Simulation summary

In6As5Sb (P3m1) was studied in PET-MAD-S 1.6 (machine-learned potential), where its energy of formation equals -0.34 eV/atom. Pt1 Ti4 Zn1 (Cmmm) was studied in r2SCAN, where its energy of formation equals -0.48 eV/atom. Ga3Al2P4Sb (R3m) was studied in r2SCAN, where its lattice constant a equals 3.957 Å, its lattice constant c equals 48.54 Å, its density equals 3.850 g/cm³ and its mean distance to the nearest neighbour equals 2.387 Å. In1 Pd5 (R32) was studied in PET-OMat-S (machine-learned potential), where its energy of formation equals -0.30 eV/atom. Within HSE06, Ba2 Be1 N2 (I4/mmm) is found to have a computed band gap of 1.74 eV. Within v2-sregTM, CdO (P63/mmc) is found to have a density of states within about 0.2 eV of the Fermi level of 0.151 states/eV per atom and a mean Fermi velocity of 1.651 10⁵ m/s. Cd2ScGe (P4/mmm) (on the lattice of Mg2ScGe) was studied in PBEsol, where its resistivity times mean free path, ρλ (along c) equals 16.20 10⁻¹⁶ Ω m². SrCaTi2O6 (Imm2) was studied in HSE06, where its computed band gap equals 3.73 eV. Within AM05, O4 Si1 Sr2 (I4/mmm) is found to have a mean electronic relative permittivity of 3.817, a long-wavelength refractive index (mean over directions) of 1.954 and a birefringence (extraordinary less ordinary index) of -0.015. Experimentally, O4 Si1 Sr2 (P21/c) has a refractive index of 1.7275 (at 589 nm, least principal value, immersion). Al2 As2 In1 N1 (Cm) (at 12 GPa) was studied in HSE06, where its volume equals 17.3 Å³/atom. Within evGW0@r²SCAN, ilmenite CdSnO$_3$ (+1.5% uniaxial deformation along [11$\bar{2}$0]) is found to have a computed band gap of 2.61 eV. Experiment gives unstrained CdSnO3 (ilmenite, R-3) a band gap of 3.07 eV. Cu1 La2 Pd1 (Fm$\bar{3}$m) was studied in HSE06 (remark: doubtful), where its mean Fermi velocity equals 4.888 10⁵ m/s. O6 P2 Ra1 (P$\bar{3}$1m) was studied in r²SCAN+D3(BJ), where its lowest optical phonon at the zone centre (negative if imaginary) equals 90.79 cm⁻¹, its mean electronic relative permittivity equals 3.120, its long-wavelength refractive index (mean over directions) equals 1.766 and its birefringence (extraordinary less ordinary index) equals 0.010. S2 Te2 Ti1 V1 (P$\bar{6}$m2) was studied in LDA, where its computed band gap equals 0.00 eV. Within r2SCAN, Mg4SeTe3 (R3m) (on the lattice of Mg4STe3) is found to have a lowest optical phonon at the zone centre (negative if imaginary) of 30.76 cm⁻¹, a mean electronic relative permittivity of 4.845, a long-wavelength refractive index (mean over directions) of 2.201 and a birefringence (extraordinary less ordinary index) of -0.001. Cu3 Ta1 (Fm$\bar{3}$m) was studied in BEEF-vdW, where its density of states within about 0.2 eV of the Fermi level equals 0.375 states/eV per atom and its mean Fermi velocity equals 4.410 10⁵ m/s. Y2NBi (P4/nmm) (+1% biaxial strain in the (110) plane) was studied in r2SCAN (remark: without LO-TO splitting), where its top optical phonon equals 498 cm-1. I5 K3 Li2 (Imm2) was studied in PBEsol, where its bulk modulus equals 13 GPa. Within PBEsol, LT-TiPtGe (-1% uniaxial deformation along [111]) is found to have a volume of 17.2 Å³/atom. OsGa3 (P42/mnm) (+2.4% biaxial strain in the (001) plane) was studied in r2SCAN, where its strain normal to the (001) plane equals -2.556 %. Within PBEsol, C1 Ge3 Sn4 (P$\bar{4}$m2) (remark: without LO-TO splitting) is found to have a top optical phonon of 419 cm-1. Al1 Br1 Cl1 I1 (P1) was studied in rVV10, where its energy of formation equals -1.33 eV/atom. Ir2 Pt1 Ti3 (P4/mmm) was studied in PBEsol, where its elastic constant C33 equals 360.7 GPa, its elastic constant C44 equals 88.60 GPa, its Poisson's ratio (Hill average) equals 0.337, its longitudinal speed of sound in a polycrystal equals 5.082 km/s, its transverse speed of sound in a polycrystal equals 2.519 km/s and its elastic Debye temperature equals 343.0 K. Within rVV10, Zr3SeS2H3Cl3 (Cm) is found to have an energy of formation of -1.42 eV/atom. F6 Li2 Ti1 (P$\bar{3}$1m) was studied in r2SCAN, where its energy of formation equals -3.51 eV/atom. Within r2SCAN, Ag1 N1 Sr6 (C2/m) is found to have a mean distance from the Ag site to its 6 nearest neighbours of 3.193 Å. PtNiSi4 (R-3m) was studied in r2SCAN, where its resistivity from phonons at 300 K (in the basal plane) equals 17.89 μΩ cm, its resistivity from phonons at 300 K (along c) equals 22.79 μΩ cm, its electron-phonon coupling constant λ equals 0.438 and its electrons' mean free path at 300 K equals 8.476 nm. O1 Pb3 Sn1 (Pm$\bar{3}$m) was studied in MACE-MPA-0 (machine-learned potential), where its Poisson's ratio (Hill average) equals 0.376, its longitudinal speed of sound in a polycrystal equals 3.012 km/s, its transverse speed of sound in a polycrystal equals 1.341 km/s and its elastic Debye temperature equals 151.9 K. Ge2 Mg1 Rh2 Sr1 (P$\bar{3}$m1) (with the lattice vectors of CaMgRh$_2$Ge$_2$) was studied in r2SCAN, where its mean distance to the nearest neighbour equals 2.603 Å and its mean distance from the Sr site to its 14 nearest neighbours equals 3.356 Å. Within PBEsol, Al4 Cu4 Mo3 V1 (I4mm) (at 8 GPa) is found to have a density of states within about 0.4 eV of the Fermi level of 0.477 states/eV per atom. Se6 Sn2 Zr1 (P$\bar{3}$m1) was studied in HSE06+D3(BJ), where its volume equals 24.3 Å³/atom. Within PET-OMat-S (machine-learned potential), CaLaPd2Sb2 (P-3m1) (on the lattice of BaLaPd2Sb2) is found to have a lowest optical phonon at the zone centre (negative if imaginary) of 39.88 cm⁻¹.